Simulation summary

With r²SCAN, we obtain for Ti substituting for V in ZrVGe (space group I4/mmm) (1 in 10) a lattice parameter a of 3.741 Å, a cell parameter along the c axis of 14.58 Å, an average distance from the impurity site to the 8 nearest atoms of 2.689 Å and a relative change in volume per atom of 0.743 %.
With r²SCAN, we obtain for N$_{C}$ in orthorhombic Ti$_3$AuC (space group Cmcm, No. 63) (1 in 6) a lattice parameter a of 3.111 Å, a b of 11.07 Å, a cell parameter along the c axis of 8.415 Å, an average distance from the impurity site to the 6 nearest atoms of 2.107 Å and a relative change in volume per atom of -0.577 %.
Calculations on Sb substituting for S (site 1 of 5) in Mo4S5Se3 (space group P3m1) (6.67% Sb) with r2SCAN+D3(BJ) yield a lattice parameter a of 3.226 Å, a cell parameter along the c axis of 25.36 Å, an average distance from the impurity site to the 3 nearest atoms of 2.751 Å and a relative change in volume per atom of 1.332 %.
Calculations on trigonal Ba$_3$Sr$_2$In$_4$ (space group P-3m1, No. 164) with r²SCAN yield a lattice parameter a of 5.955 Å and a cell parameter along the c axis of 11.15 Å.
Calculations on tetragonal TaNb$_4$Si$_3$ (space group I4/mcm, No. 140) with r²SCAN yield a lattice parameter a of 10.02 Å, a cell parameter along the c axis of 5.092 Å, a volumetric mass density of 8.272 g/cm³, an average nearest-neighbor distance ⟨d$_{NN}$⟩ of 2.626 Å and a minimum nearest-neighbour distance of 2.546 Å.
With r²SCAN, we obtain for Sn$_{Sb}$ in tetragonal Y$_2$Pt$_9$Sb (space group P4/mmm, No. 123) (1 in 4) a lattice parameter a of 4.083 Å, a cell parameter along the c axis of 12.21 Å, an average distance from the impurity site to the 12 nearest atoms of 2.848 Å and a relative change in volume per atom of -0.131 %.
With r²SCAN, we obtain for N$_{C}$ in monoclinic CsC$_2$O$_2$ (space group C2/m, No. 12) (1 in 16) a lattice parameter a of 11.14 Å, a b of 7.000 Å, a cell parameter along the c axis of 4.836 Å, an average distance from the dopant atom to the nearest neighboring atom of 1.317 Å and a relative change in volume per atom of -0.079 %.
Calculations on rhombohedral GeBi$_2$S$_4$ (space group R-3m, No. 166) with r2SCAN+rVV10 yield a lattice parameter a of 3.958 Å, a cell parameter along the c axis of 37.57 Å, a volumetric mass density of 6.046 g/cm³, an average nearest-neighbor distance ⟨d$_{NN}$⟩ of 2.720 Å and an average interlayer spacing of 12.52 Å.
Calculations on Co8Pt (space group I4/mmm) with r²SCAN yield a lattice parameter a of 7.598 Å and a cell parameter along the c axis of 3.562 Å.
Calculations on Cu substituting for Nb in WC-type NbN (space group P-6m2) (1 in 18) with r²SCAN yield a lattice parameter a of 2.956 Å, a cell parameter along the c axis of 2.855 Å, an average distance from the impurity site to the 6 nearest atoms of 2.321 Å and a relative change in volume per atom of -0.553 %.
Calculations on rhombohedral KCdN$_3$O$_6$ (space group R3, No. 146) with HSE06 yield a lattice parameter a of 7.673 Å and a cell parameter along the c axis of 9.168 Å. Experimentally, KCdN3O6 (R3) has a = 7.59 Å (powder X-ray diffraction).
Calculations on La2RhSe (space group R-3m) with r²SCAN yield a lattice parameter a of 4.183 Å and a cell parameter along the c axis of 22.00 Å.